DFT results

NaYIn2Cl6 (R3), on the lattice of NaScIn2Cl6 | DFT (r2SCAN) (remark: without LO-TO splitting) | ω_max(Γ): 295 cm^-1
InZnF3 (Pm-3m) | vdW-DF-cx (remark: without LO-TO splitting) | ω_max(Γ): 405 cm^-1
NaGaAs (C2/m) | DFT (r2SCAN) (remark: without LO-TO splitting) | ω_max(Γ): 263 cm^-1
Ca2CdSe3 (Immm) | DFT-LDA (remark: without LO-TO splitting) | ω_max(Γ): 290 cm^-1
Ti2TaNbCu8 (C2/m), -2% biaxial strain in the (010) plane | DFT (r2SCAN) (remark: without LO-TO splitting) | ω_max(Γ): 307 cm^-1
Sc2RuCo (P4/mmm) | DFT-LDA (remark: without LO-TO splitting) | ω_max(Γ): 329 cm^-1
Hf2GaBi3 (P-4m2), -4.5% biaxial strain in the (001) plane | PET-MAD-S 1.6 (machine-learned potential) (remark: without LO-TO splitting) | ω_max(Γ): 210 cm^-1
YSc3In2N6 (P3m1), +1.5% biaxial strain in the (10-10) plane | PET-OMat-S (machine-learned potential) (remark: without LO-TO splitting) | ω_max(Γ): 590 cm^-1
Pt2AgAu5 (I4/mmm), -2% uniaxial strain along [110] | DFT (r2SCAN) (remark: without LO-TO splitting) | ω_max(Γ): 170 cm^-1
BeHgZn2Te4 (I-4) | PET-OMat-S (machine-learned potential) (remark: without LO-TO splitting) | ω_max(Γ): 406 cm^-1
TiTaCr4 (F-43m), -1% biaxial strain in the (110) plane | MACE-MPA-0 (machine-learned potential) (remark: without LO-TO splitting) | ω_max(Γ): 312 cm^-1
LaAuSb (P3m1) | PET-MAD-S 1.6 (machine-learned potential) (remark: without LO-TO splitting) | ω_max(Γ): 144 cm^-1
Ca2LaNbO6 (R3), +2% biaxial strain in the (0001) plane | DFT (r2SCAN) (remark: without LO-TO splitting) | ω_max(Γ): 710 cm^-1
KRhO2 (R-3m) | DFT (r2SCAN) (remark: without LO-TO splitting) | ω_max(Γ): 504 cm^-1
W4VC5 (P-6m2) | DFT (PBEsol) (remark: without LO-TO splitting) | ω_max(Γ): 750 cm^-1
Zr6AuAg (Pm-3) | DFT (PBEsol) (remark: without LO-TO splitting) | ω_max(Γ): 233 cm^-1
PdSi2 (Fm-3m) | PET-OMAD-S (machine-learned potential) (remark: without LO-TO splitting) | ω_max(Γ): 259 cm^-1
HfZrW2V4Ge4 (I4mm) | PET-OMat-S (machine-learned potential) (remark: without LO-TO splitting) | ω_max(Γ): 310 cm^-1
SnGeSi4 (I-4m2) | DFT (r2SCAN) (remark: without LO-TO splitting) | ω_max(Γ): 467 cm^-1
Ag2Cu2TiTe4 (I-42m), +1.5% biaxial strain in the (001) plane, other dimensions held | PET-MAD-S 1.6 (machine-learned potential) (remark: without LO-TO splitting) | ω_max(Γ): 262 cm^-1
rhombohedral boron nitride, -1% biaxial strain in the (0001) plane | DFT-LDA (remark: without LO-TO splitting) | ω_max(Γ): 1475 cm^-1 [measured: unstrained BN (rhombohedral, ABC stacking, R3m): highest zone-centre phonon = 1366 cm⁻¹ (powder, Raman spectroscopy)]
Li2TlBiBr6 (R-3) | DFT (PBEsol) (remark: without LO-TO splitting) | ω_max(Γ): 248 cm^-1
Sb2GaP3 (R3) | PET-OMat-S (machine-learned potential) (remark: without LO-TO splitting) | ω_max(Γ): 277 cm^-1
TeS2 (R-3m) | r2SCAN+D3(BJ) (remark: without LO-TO splitting) | ω_max(Γ): 297 cm^-1